DFT results

Formula; Symmetry; System; Functional; Remark; Result; expt.
U2O2Te; I4/mmm; -; PBEsol+SOC; -; "largest spin moment on one atom 2.258 μB; largest orbital moment on one atom, in size 1.677 μB"; -
CoAg₂SiTe₄; I4̄; -; MGGAC; not the ground state; largest spin moment on one atom 2.475 μB; -
Pu3Sn; P4mm; +0.5% biaxial strain in the (100) plane; PBEsol; doubtful: the result may have an error that comes from the set-up or the analysis; largest spin moment on one atom 5.015 μB; -
VSSe; Cm; -; r2SCAN+D3(BJ); -; largest spin moment on one atom 1.067 μB; -
LaCmBr₃Cl₃; P6̄; -; r2SCAN; -; largest spin moment on one atom 6.539 μB; -
manganese carbodiimide; R3̄m; -; vdW-DF-C09; -; largest spin moment on one atom 4.351 μB; -
CrMn₂SiS₆; R3; -; HISS; -; largest spin moment on one atom 4.410 μB; -
BaSrCo4O8; P-3; -; r2SCAN; -; largest spin moment on one atom 2.553 μB; -
CoCuP₂O₇; C2; at 8 GPa; PBEsol; -; largest spin moment on one atom 2.773 μB; -
PtNi₃La₄O₁₀; P1̄; -1% biaxial strain in the (001) plane; HSEsol; -; largest spin moment on one atom 1.708 μB; -
MnCdSe₂; Cm; +0.8% biaxial strain in the (001) plane; LDA; -; largest spin moment on one atom 4.063 μB; -
HgFeCd₂Te₄; Pmm2; +1.5% uniaxial strain along [010]; PBEsol; -; "largest spin moment on one atom 3.073 μB; energy relative to the unstrained cell 0.948 meV/atom; uniaxial stress, positive in tension 0.629 GPa"; -
Mo₂CuZnO₈; P1̄; -; r2SCAN; -; largest spin moment on one atom 0.650 μB; -
Fe₂Sr₂O₅; Pbcm; +0.8% uniaxial strain along [010]; HSE06; -; largest spin moment on one atom 4.147 μB; unstrained Fe2Sr2O5 (Pnma): ordered moment 4.5 μB (for Fe, 77 K)
MnFeS₃; P2₁/m; -; HSE06; -; largest spin moment on one atom 3.623 μB; -
NaMnO2; P2/c; +1.5% uniaxial strain along [001]; HSE06; -; largest spin moment on one atom 3.717 μB; unstrained NaMnO2 (C2/m): ordered moment 2.92 μB (for Mn, neutron powder diffraction)
Sr2RuAlO6; Fm-3m; -; r2SCAN; not the ground state; "largest spin moment on one atom 1.963 μB; median energy of the optical transitions 5.369 eV"; -
TiYF₆; Fm3̄m; +0.5% biaxial strain in the (110) plane; r2SCAN; -; largest spin moment on one atom 0.902 μB; -
γ-manganese monosulfide; P6₃mc; spins 90° spiral; rev-vdW-DF2; -; "largest spin moment on one atom 4.211 μB; energy relative to the parallel start -116.3 meV per Mn atom"; MnS (wurtzite, P63mc): ordered moment 5 μB (for Mn)
AgRuF₆; R3̄; +2.4% uniaxial strain along [0001]; LDA; -; largest spin moment on one atom 1.464 μB; -
VSnF₅; Immm; spins alternating (001) planes; r2SCAN; -; "largest spin moment on one atom 1.623 μB; energy relative to the ferromagnetic start 0.37 meV per V atom"; -
Bi₂CuFeO₆; R3; -; LDA+U; "not the ground state; doubtful"; largest spin moment on one atom 3.610 μB; -
zircon-type gadolinium vanadate; -; +1.5% uniaxial strain along [110]; r2SCAN; -; largest spin moment on one atom 6.750 μB; -
hexagonal gadox; P3̄m1; +2.25% biaxial strain in the (11-20) plane; HSE03; -; largest spin moment on one atom 6.849 μB; unstrained Gd2O2S (P-3m1): ordered moment 6.78 μB (powder, for Gd, 1.8 K, magnetisation plateau above 12 T)
samarium(III) arsenate; I4₁/a; +1.6% biaxial strain in the (001) plane, other dimensions held; HSE06; -; largest spin moment on one atom 4.886 μB; -
PuNa₃O₄; Fmmm; +3.6% biaxial strain in the (001) plane, other dimensions held; PBEsol; -; "largest spin moment on one atom 2.634 μB; energy relative to the unstrained cell 15.03 meV/atom; mean in-plane stress, positive in tension 4.744 GPa"; -
tetragonal potassium manganese trifluoride; I4/mcm; -; r2SCAN; not the ground state; largest spin moment on one atom 4.256 μB; KMnF3 (Pnma): ordered moment 4.8 μB (for Mn, 10 K, neutron powder diffraction)
RuLaBa₂O₆; R3̄; -0.8% uniaxial strain along [1-100]; PBEsol+SOC; -; "largest spin moment on one atom 1.927 μB; largest orbital moment on one atom, in size 0.031 μB"; unstrained RuLaBa2O6 (P-1): ordered moment 1.96 μB (powder, for Ru, neutron diffraction)
K2MnGeF6; R-3; +1% biaxial strain in the (0001) plane; PBEsol; -; "largest spin moment on one atom 4.507 μB; energy relative to the unstrained cell 0.678 meV/atom; mean in-plane stress, positive in tension 0.948 GPa"; -
TiCsSe₂; C2/c; -1% biaxial strain in the (100) plane; r2SCAN; -; "largest spin moment on one atom 0.877 μB; energy relative to the unstrained cell 1.005 meV/atom; mean in-plane stress, positive in tension -0.374 GPa"; -
MnCoO₂F₂; Cmmm; -; r2SCAN+rVV10; not the ground state; largest spin moment on one atom 3.479 μB; -
Fe₂As₂N₃Br₃; P1; -; PBEsol; -; largest spin moment on one atom 2.791 μB; -